K2AgVSe4 in #70
functional: r2SCAN+rVV10
V/N: 28 Å^3/atom
measured: volume 28.67 Å³/atom (diffraction)

ScTi8N11 in #12
functional: r2SCAN
V/N: 11 Å^3/atom

Ca3SiO in #194
functional: HSE06
V/N: 21 Å^3/atom
measured: Ca3SiO (Pnma): volume 20.98 Å³/atom (diffraction)

Ni3Cu6Ag2Au2Al6 in I4/mmm
functional: r2SCAN
V/N: 13 Å^3/atom

Y2Hf3 in #63
functional: r2SCAN
V/N: 27 Å^3/atom

KCuU2V2O12 in #14
functional: r2SCAN
V/N: 18 Å^3/atom

PtBiSb in #198
functional: r2SCAN
V/N: 24 Å^3/atom

(N2)(N2O4) in #136
functional: r2SCAN+rVV10
V/N: 15 Å^3/atom

B3C2N5 in #156
functional: r2SCAN+rVV10
V/N: 6 Å^3/atom

Bi2Hf24Zr11Ge11O96 in #1
functional: r2SCAN
V/N: 11 Å^3/atom

La2Ta2O7Cl2 in P42/m
functional: r2SCAN
V/N: 16 Å^3/atom

Hf3NbN4 in #139
functional: PBEsol
V/N: 11 Å^3/atom

KAgZnSiO4 in #7
functional: HSE06
V/N: 14 Å^3/atom

Si4O7S2 in #15
functional: r2SCAN
V/N: 16 Å^3/atom

In2SiO5 in #2
functional: r2SCAN
V/N: 12 Å^3/atom

Ba4SnTe5 in #79
functional: HSE06
V/N: 42 Å^3/atom

TaNb2Ga2C2 in P-3m1
functional: r2SCAN
V/N: 14 Å^3/atom

Co3Ir5 in #15
functional: r2SCAN
V/N: 13 Å^3/atom

Th4N5 in #166
functional: r2SCAN
V/N: 17 Å^3/atom

WO2 (tungsten(IV) oxide) in #160
functional: r2SCAN+D4
V/N: 11 Å^3/atom
measured: WO2 (P21/c): volume 11.09 Å³/atom (diffraction)

RbAgIn2Zr2F16 in #2
functional: HSE06
V/N: 13 Å^3/atom

RbLiSi10O21 in P2/c
functional: r2SCAN+rVV10
V/N: 13 Å^3/atom

Zr4Ti2In2C3Bi2 in #164
functional: r2SCAN
V/N: 19 Å^3/atom

Gd10Lu3Sc3O24 in #146
functional: r2SCAN
V/N: 15 Å^3/atom

CdAl2SiP4 in #82
functional: r2SCAN+rVV10
V/N: 21 Å^3/atom

Sc31GaSe32S16 in #12
functional: r2SCANh
V/N: 23 Å^3/atom

Ba2GaAs2F in #72
functional: HSE06+D3
V/N: 26 Å^3/atom

BaSrMg4N4 in #164
functional: r2SCAN+rVV10
V/N: 15 Å^3/atom

BaCa7N4Br4 in #160
functional: r2SCAN
V/N: 22 Å^3/atom

Li8Sr8Mg2Ga8Al13SiN31 in #1
functional: r2SCAN
V/N: 12 Å^3/atom

Sr10As2Se7 in P-1
functional: r2SCAN
V/N: 32 Å^3/atom

CsNb16Si4Te16 in #87
functional: r2SCAN+rVV10
V/N: 28 Å^3/atom